Simulation summary

rhombohedral Sb₃Se₂ (R3̄m, rhombohedral)
functional: DFT (LDA)
V/N: 26.6 Å³/atom

rhombohedral CuNiSn₄ (R3̄m, rhombohedral)
functional: HISS
V/N: 20.8 Å³/atom

LaHgO6I (P312)
functional: MACE-MPA-0 (machine-learned potential)
V/N: 15.3 Å³/atom

monoclinic AlGaTe₃ (Cc, monoclinic), -1% biaxial strain in the (100) plane
functional: PET-OMat-S (machine-learned potential)
V/N: 32.7 Å³/atom

tetragonal Ni₂AuAl (P4/mmm, tetragonal)
functional: OFR2
V/N: 12.6 Å³/atom

orthorhombic CdPtAgAu₅ (Immm, orthorhombic)
functional: PET-OMAD-S (machine-learned potential)
V/N: 16.8 Å³/atom

L12 Pd₃Sn (Pm3̄m, cubic)
functional: DFT (LDA)
V/N: 15.3 Å³/atom
measured: volume = 15.71 Å³/atom (diffraction)

Sr2Pb (Fm-3m)
functional: DFT (PBEsol)
V/N: 42.4 Å³/atom
measured: Sr2Pb (Pnma): volume = 38.47 Å³/atom (diffraction)

HfTiN2O (I4mm)
functional: DFT (PBEsol)
V/N: 15.5 Å³/atom

orthorhombic B₂NP (Pmn2₁, orthorhombic)
functional: DFT (PBEsol)
V/N: 8.6 Å³/atom

orthorhombic TiW₂C₂ (Immm, orthorhombic)
functional: r2SCAN+D3(BJ)
V/N: 11.6 Å³/atom

Po3Se2S4 (P1)
functional: HSE06+D3(BJ)
V/N: 25.7 Å³/atom

trigonal Ba₂BO₃Br (P321, trigonal)
functional: optB88-vdW
V/N: 23.8 Å³/atom

SiO2 (Ibam), at 6 GPa
functional: r2SCAN+D3(BJ)
V/N: 10.8 Å³/atom
measured: SiO2 (P3221) at ambient pressure: volume = 12.55 Å³/atom (diffraction)

white tin (tin), -2.4% uniaxial strain along [100]
functional: DFT (r2SCAN)
V/N: 27.4 Å³/atom
measured: unstrained Sn (I41/amd): volume = 27.05 Å³/atom (diffraction)

tetragonal sodium zinc arsenate (NaZnAsO₄) (I4̄, tetragonal), -1% uniaxial strain along [100]
functional: DFT (LDA)
V/N: 13.2 Å³/atom

hexagonal LaRuP (P6₃/mmc, hexagonal)
functional: SevenNet-0 (machine-learned potential)
V/N: 20.6 Å³/atom

ZnTe (F-43m), -1.5% biaxial strain in the (001) plane
functional: r2SCAN+D3(BJ)+SOC
V/N: 27.7 Å³/atom
measured: unstrained ZnTe (F-43m): volume = 28.22 Å³/atom (diffraction)

palladium (Pd), +1.6% biaxial strain in the (110) plane
functional: PET-OMat-S (machine-learned potential)
V/N: 15.6 Å³/atom
measured: unstrained Pd (Fm-3m): volume = 14.75 Å³/atom (diffraction)

rhombohedral LiLaTe₂ (R3̄m, rhombohedral)
functional: PET-OMat-S+D3(BJ) (machine-learned potential)
V/N: 29.9 Å³/atom

orthorhombic TiV₂TaSi₄ (Pmm2, orthorhombic)
functional: vdW-DF2
V/N: 15.3 Å³/atom

orthorhombic GaAl₂N₃ (Imm2, orthorhombic), +1.5% uniaxial strain along [001]
functional: DFT (PBEsol)
V/N: 10.8 Å³/atom

monoclinic ordered Hg₀.₅Cd₀.₅Se (Cm, monoclinic), at 4 GPa
functional: Stillinger-Weber (force field)
V/N: 26.1 Å³/atom

orthorhombic aluminum arsenate (AlAsO₄) (Cmmm, orthorhombic)
functional: SevenNet-0 (machine-learned potential)
V/N: 9.3 Å³/atom
measured: AlAsO4 (P3121): volume = 13.68 Å³/atom (diffraction)

trigonal CsYCdI₆ (P312, trigonal)
functional: PET-OMAD-S+D3(BJ) (machine-learned potential)
remark: doubtful: it relaxed to a cell whose proportions differ from the given one's by over 8%
V/N: 42.9 Å³/atom

orthorhombic In₃Al₂P₃As₂ (Imm2, orthorhombic)
functional: r2SCAN+rVV10
V/N: 24.3 Å³/atom

θ-alumina, at 4.5 GPa
functional: PET-OMAD-S (machine-learned potential)
V/N: 9.2 Å³/atom
measured: Al2O3 (C2/m) at ambient pressure: volume = 9.37 Å³/atom (diffraction)

tetragonal SrCaAuSb (I4̄m2, tetragonal)
functional: PET-OMAD-S (machine-learned potential)
V/N: 27.2 Å³/atom

tetragonal Rh₂PtIn (I4/mmm, tetragonal)
functional: DFT (r2SCAN)
V/N: 15.5 Å³/atom

VWN2 (Pmm2)
functional: SCAN+rVV10
V/N: 9.3 Å³/atom

GeSi3 (P-4m2), -1.5% biaxial strain in the (001) plane
functional: PET-OMAD-S (machine-learned potential)
V/N: 20.3 Å³/atom

cubic MoZn₆ (Fm3̄m, cubic)
functional: vdW-DF-cx
V/N: 15.4 Å³/atom